Computed values

| Formula | Space group | System | observed | Functional | Remark | Result |
|---|---|---|---|---|---|---|
| tetragonal TmNiIn$_{3}$Al | I4mm | - | - | PBE | - | length of lattice vector a 4.458 Å; lattice constant c 25.57 Å |
| trigonal TiSiC$_{2}$ | P3m1 | - | - | r2SCAN+rVV10 | - | lowest zone-center optical phonon frequency (negative if imaginary) 206.5 cm^-1 |
| RuFeBr$_{6}$ | - | ultrathin sheet | - | PBEsol | doubtful | E$_{vac}$ − E$_{F}$ 5.74 eV |
| MoSi2-type Hf2Cu | I4/mmm | - | - | PET-OMat-S (machine-learned potential) | without LO-TO splitting | highest-frequency Γ mode without LO–TO splitting 158 cm^-1 |
| trigonal GeBiSb$_{3}$Te$_{7}$ | P3m1 | - | - | LDA | - | ΔE$_{f}$ -0.13 eV atom⁻¹ |
| hexagonal W$_{3}$Mn$_{3}$Pt$_{2}$ | P$\bar{6}$m2 | - | - | PBE | - | cell volume per atom 14.1 Å^3/atom |
| orthorhombic GaAl$_{4}$P$_{5}$ | Imm2 | uniaxial [010] strain of +1%, laterally clamped | - | PBE | - | hole effective mass (harmonic mean over directions) 0.316 m_0; total energy per atom referenced to zero strain 0.995 meV per atom; stress along the uniaxial loading direction (positive for tension) 1.508 GPa |
| monoclinic Ir$_{2}$Au$_{2}$Ga$_{3}$Al$_{3}$ | Pm | uniaxially strained by +1.6% along [001] | - | LDA | - | first-shell Au bond distance (max.) 3.184 Å; avg. transverse strain ε$_{T}$ -0.488 % |
| cubic Ba$_{2}$NiReO$_{6}$ | Fm$\bar{3}$m | - | - | PBE+U | - | ΔE$_{f}$ -2.48 eV atom⁻¹ |
| Mg3ZnS4 | Pm-3m | -0.75% biaxial strain in the (001) plane | - | PBEsol | doubtful | lowest zone-center optical phonon frequency (negative if imaginary) 24.92 cm^-1 |
| Ba3HfSn2O9 | P4/mmm | +1% uniaxial strain along [110] | - | PBEsol | - | avg. transverse strain ε$_{T}$ -0.239 % |
| rhombohedral ZnGePAs | R3m | +1% (0001) biaxial strain | - | PET-OMAD-S (machine-learned potential) | - | total energy per atom referenced to zero strain 1.809 meV per atom; average in-plane stress (tensile positive) 1.355 GPa |
| trigonal MoSeTe | P$\bar{3}$m1 | - | - | GW (G0W0@PBE) | doubtful | calculated VBM–CBM gap 0.74 eV |
| orthorhombic FeTeSe | Pmn2$_{1}$ | - | - | r2SCAN | - | Debye temperature from elastic constants 413.6 K |
| tetragonal AlCu | P4/mmm | +1% (110) biaxial strain | - | PBE | - | D(E) averaged from about 0.2 eV below to about 0.2 eV above E$_{F}$ 0.330 states/eV per atom; Fermi velocity averaged over the Fermi surface 9.798 10⁵ m/s; total energy per atom referenced to zero strain 1.966 meV per atom; average in-plane stress (tensile positive) 2.219 GPa |
| SnGe | P63/mmc | - | - | GFN1-xTB (tight binding) | - | ΔE relative to R$\bar{3}$m -219.6 meV per atom |
| B2 TaRu | - | - | volume = 16.19 Å³/atom (diffraction) | MACE-MPA-0 (machine-learned potential) | - | cell volume per atom 15.9 Å^3/atom |
| trigonal CoAuCu | P3m1 | - | - | PBE | - | net spin moment 0.00 μ_B/atom |
| tetragonal GeSi$_{5}$ | I$\bar{4}$m2 | -0.75% (001) biaxial strain | - | SevenNet-0 (machine-learned potential) | - | cell volume per atom 20.7 Å^3/atom |
| orthorhombic ZrTi$_{3}$Si$_{4}$ | Pmm2 | under 15 GPa pressure | - | PBE | - | length of lattice vector a 3.623 Å; lattice constant b 7.548 Å; lattice constant c 4.099 Å; D$_{calc}$ 5.143 g/cm3; avg. NN distance r$_{NN}$ 2.593 Å; shortest Si nearest-neighbour distance 2.563 Å |
| antiperovskite Ti$_{3}$InN | - | uniaxially strained by +2.25% along [110] | - | vdW-DF-cx | without LO-TO splitting | highest-frequency Γ mode without LO–TO splitting 625 cm^-1 |
| wolframite-type scandium niobate | - | - | - | PBEsol | without LO-TO splitting | highest-frequency Γ mode without LO–TO splitting 808 cm^-1 |
| orthorhombic SnF$_{2}$Br$_{2}$ | Cmmm | -2.4% (010) biaxial strain | - | r2SCAN+D3(BJ) | - | cell volume per atom 26.4 Å^3/atom |
| tetragonal SiGe$_{3}$ | P$\bar{4}$m2 | - | - | SevenNet-l3i5 (machine-learned potential) | - | isotropic shear modulus μ (Hill approximation) 33.35 GPa; E$_{VRH}$ 86.72 GPa; elastic tensor component C$_{11}$ 121.1 GPa; elastic tensor component C$_{12}$ 44.93 GPa; elastic tensor component C$_{13}$ 52.76 GPa; elastic tensor component C$_{33}$ 108.6 GPa |